DFT results

HfZrZn2 (Fm-3m); SOGGA; DOS near EF (about ±0.2 eV): 0.247 states/eV per atom; ⟨vF⟩: 4.068 10⁵ m/s; direction-averaged Drude plasma frequency: 2.087 eV; ρ × λ (directional average): 50.02 10⁻¹⁶ Ω m²
Ce2N2S (P-3m1), cell parameters taken from Ce2N2Se; r²SCAN (remark: without LO-TO splitting); maximum zone-center phonon frequency (no LO-TO splitting): 459 1/cm
SnSi3 (R3m), +0.8% biaxial strain in the (0001) plane; PBEsol on HSE06 bands+SOC; out-of-plane electron mobility at room temperature under in-plane strain: 319.6 cm² V⁻¹ s⁻¹
CuBiOTe (P4/nmm), -0.75% uniaxial strain parallel to [100]; HSE06; average volume per atom: 19.4 A^3/atom
Ta7Cr (Cmmm); r2SCAN+rVV10; average volume per atom: 17.1 A^3/atom
Hf2ZrRh (P4/mmm); LDA (remark: doubtful); ⟨vF⟩: 3.303 10⁵ m/s
LiAgAl2Se4 (I-4); HSEsol (remark: doubtful); hole conductivity effective mass (directional harmonic mean): 1.341 mₑ
HgAl4Sb4S (R3m); PBEsol; ΔHf: -0.18 eV atom⁻¹
NaInZrSe3 (P21/m), on the lattice of AgInZrSe3; r2SCAN0; calculated bandgap energy: 2.04 eV
Pt2Pd3 (I4/mmm), (110) plane strained biaxially by +1.5%, remaining dimensions unchanged; r²SCAN (remark: without LO-TO splitting); maximum zone-center phonon frequency (no LO-TO splitting): 186 1/cm
Y2O3 (Pbcn), external pressure of 20 GPa; DD-r2SCANH; calculated bandgap energy: 7.24 eV; vs experiment: Y2O3 (Ia-3) at ambient pressure: band gap 5.7 eV
Rb2ZrCl4Br2 (I4/mmm); PBEsol; wavenumber of the lowest-lying optical phonon at the Brillouin zone centre (negative if imaginary): -28.59 1/cm; mean clamped-ion dielectric constant: 3.248; directionally averaged long-wavelength refractive index: 1.802; signed birefringence (nε − nω): 0.055
Li2Na2HfTe4 (C222); r²SCAN; wavenumber of the lowest-lying optical phonon at the Brillouin zone centre (negative if imaginary): -33.37 1/cm; mean clamped-ion dielectric constant: 2.724; directionally averaged long-wavelength refractive index: 1.650
Ba2SrWO6 (C2/m); r2SCAN+D3(BJ); ΔHf: -3.04 eV atom⁻¹
ZnIn2Se4 (P-42m); vdW-DF3-opt1; average volume per atom: 26.6 A^3/atom; vs experiment: ZnIn2Se4 (I-4): volume 26.60 Å³/atom (diffraction)
MgSnO3 (R32); r²SCAN; wavenumber of the lowest-lying optical phonon at the Brillouin zone centre (negative if imaginary): 202.2 1/cm; average lattice thermal conductivity at room temperature: 13.03 W/m-K; basal-plane (⊥ c) lattice thermal conductivity at room temperature: 12.53 W/m-K; κph ∥ c at room temperature: 14.03 W/m-K; mean κ_lat of the monoisotopic crystal at room temperature: 13.34 W/m-K; vs experiment: MgSnO3 (phase not stated): thermal conductivity 0.0761 W/(cm K), or 7.61 W/(m K) (317.3 K, bulk density 5.18 g/cm3, water absorption 0.26%), thermal conductivity 0.0808 W/(cm K) (321.7 K, bulk density 5.18 g/cm3, water absorption 0.26%)
Mg2HgSSe2 (P3m1); r²SCAN; ΔHf: -1.09 eV atom⁻¹
TiSiO4 (I-4), -1% biaxial strain in the (001) plane; rigid-ion Morse (force field); E_strain: 1.130 meV atom⁻¹; average in-plane stress (tensile positive): -0.925 GPa
Pt3Al (Pm-3m); HSE06; calculated bandgap energy: 0.00 eV
Y2B3C (Imm2); HSE06; average volume per atom: 11.2 A^3/atom
SrMgAg2In2 (P-3m1); HSE06; ΔHf: -0.30 eV atom⁻¹
B3N2P (Imm2), (100)-plane biaxial strain: +1.2%; r²SCAN; calculated bandgap energy: 0.94 eV
Ag2Cu3Ge (R-3m); SG4; average volume per atom: 13.8 A^3/atom
Hg4SSe2Te (Pmm2); Stillinger-Weber (force field); Voigt–Reuss–Hill shear modulus: 18.12 GPa; VRH-averaged elastic modulus E: 48.70 GPa; ν_VRH: 0.344; longitudinal sound speed in the polycrystalline material: 3.061 km s⁻¹; S-wave velocity of the polycrystalline material: 1.493 km s⁻¹; Debye temperature from elastic wave velocities: 163.3 K